Calculated properties

1. CoB (cobalt monoboride) (Pnma, No. 62): r2SCAN0 magnetic moment per atom 0.55 μ_B/atom
2. CeN (Fm-3m): rev-vdW-DF2 magnetic moment per atom 0.17 μ_B/atom
3. corundum-type V2O3 (R-3c): r2SCAN+U (remark: in its own antiferromagnetic order) magnetic moment per atom 0.00 μ_B/atom
4. Cr (chromium metal) (Im-3m, No. 229): rev-vdW-DF2 (remark: in its own antiferromagnetic order) magnetic moment per atom 0.00 μ_B/atom
5. inverse spinel cobalt gallate (Imma, No. 74): revPBE+D3 (remark: D3 may have made this false; in its own antiferromagnetic order) magnetic moment per atom 0.00 μ_B/atom
6. Rh2 Si1 (Pnma, No. 62): r2SCAN+D3 magnetic moment per atom 0.00 μ_B/atom
7. double perovskite Ba2YbTaO6: PBE+D3 magnetic moment per atom 0.10 μ_B/atom
8. B20 FeGe (P213): vdW-DF3-opt2 magnetic moment per atom 0.52 μ_B/atom; vs observed: saturation moment per atom = 0.5 μB (cubic B20)
9. cubic perovskite potassium manganese trifluoride (Pm-3m, No. 221): vdW-DF-cx (remark: in its own antiferromagnetic order) magnetic moment per atom 0.00 μ_B/atom
10. Ca1 Cu1 O7 P2 (P21/c, No. 14): HSEsol (remark: in its own antiferromagnetic order) magnetic moment per atom 0.00 μ_B/atom
11. brownmillerite dicalcium ferrite: optB88-vdW (remark: in its own antiferromagnetic order) magnetic moment per atom 0.00 μ_B/atom
12. Mo2S3 (P21/m): LAK (remark: in its own antiferromagnetic order) magnetic moment per atom 0.00 μ_B/atom